{"compound": "bismuth orthophosphate", "space_group": "No. 63", "method": "PBEsol", "volume [Å³ per atom]": 13.3, "measured": "BiPO4 (P21/m): volume 13.44 Å³/atom (diffraction)"}
{"compound": "ruthenium iron silicide RuFe3Si4", "space_group": "No. 146", "system": "(0001) biaxial strain, ε∥ = +1%, ε⊥ = 0", "method": "GW (G0W0 from PBE)", "remark": "doubtful: the step to a band edge, which was taken from another method's bands, may not hold here", "computed band gap [eV]": 0.18}
{"compound": "calcium silver germanide CaAgGe", "space_group": "No. 189", "system": "(0001) biaxial strain, ε = +1.5%", "method": "rSCAN", "density of states within about 0.2 eV of the Fermi level [states/eV per atom]": 0.559, "energy relative to the unstrained cell [meV/atom]": 3.083, "mean in-plane stress, positive in tension [GPa]": 1.485}
{"compound": "barium titanium tin oxide Ba2TiSnO6", "space_group": "No. 123", "system": "(001) biaxial strain, ε = +1.5%", "method": "LDA", "volume [Å³ per atom]": 13.3}